First-principles data

Experiment gives MgTe (P63mc) a formation enthalpy of -208 kJ/mol, or -1.08 eV/atom (powder, tabulated experimental enthalpy). We ran PBE on zincblende MgTe and found that its enthalpy of formation is -0.88 eV/atom.

When ordered Sn$_{0.5}$Si$_{0.5}$O$_{2}$ in I4$_{1}$/amd, tetragonal is calculated with MACE-MPA-0 (machine-learned potential), the enthalpy of formation is -2.23 eV/atom.

We ran PET-OMAD-S+D3(BJ) (machine-learned potential) on BiSbTe$_{3}$ in P2/m, monoclinic and found that its enthalpy of formation is -0.17 eV/atom.

We ran RPBE on ordered Ge$_{1.5}$Si$_{1.5}$N$_{4}$ in Pm, monoclinic (remark: doubtful: it includes the strain energy of another functional's geometry) and found that its enthalpy of formation is -0.39 eV/atom.

When HfTaC$_{2}$ in R$\bar{3}$m, rhombohedral is calculated with PET-OMAD-S (machine-learned potential), the enthalpy of formation is -0.91 eV/atom.

When TiPdSi$_{2}$ in Pmc2$_{1}$, orthorhombic is calculated with PBEsol, the enthalpy of formation is -0.55 eV/atom.

We ran PBEsol on Mg$_{2}$Cd$_{6}$Se$_{4}$Te$_{3}$S in Cm, monoclinic and found that its enthalpy of formation is -0.62 eV/atom.

As measured, RbF (Fm-3m) has a formation enthalpy of -557.7 kJ/mol (B1, 298.15 K). When RbF in Fm$\bar{3}$m, cubic is calculated with LDA, the enthalpy of formation is -2.85 eV/atom.

When ordered Hf$_{0.25}$Ti$_{0.75}$S$_{2}$ in Cmmm, orthorhombic is calculated with PBEsol (remark: doubtful: it includes the strain energy of another functional's geometry), the enthalpy of formation is -1.29 eV/atom.

When Si$_{2}$CGe in R3m, rhombohedral is calculated with PBEsol (remark: doubtful: it includes the strain energy of another functional's geometry), the enthalpy of formation is 0.34 eV/atom.

We ran PBEsol on Si$_{3}$C in R3m, rhombohedral and found that its enthalpy of formation is 0.26 eV/atom.

When PtCu$_{5}$ in P$\bar{3}$m1, trigonal is calculated with PBEsol, the enthalpy of formation is -0.03 eV/atom.

When AlIn5N3P3 in P31m is calculated with PBE, the enthalpy of formation is 0.01 eV/atom.

When Sr2Ca2Al6O13 in Fmm2 is calculated with PBEsol, the enthalpy of formation is -3.06 eV/atom.

We ran rSCAN on HfZr$_{2}$SnO$_{8}$ in P$\bar{1}$, triclinic (remark: doubtful: it includes the strain energy of another functional's geometry) and found that its enthalpy of formation is -3.33 eV/atom.

When MgHfZrO5 in Amm2 is calculated with r2SCAN (remark: doubtful: it includes the strain energy of another functional's geometry), the enthalpy of formation is -3.61 eV/atom.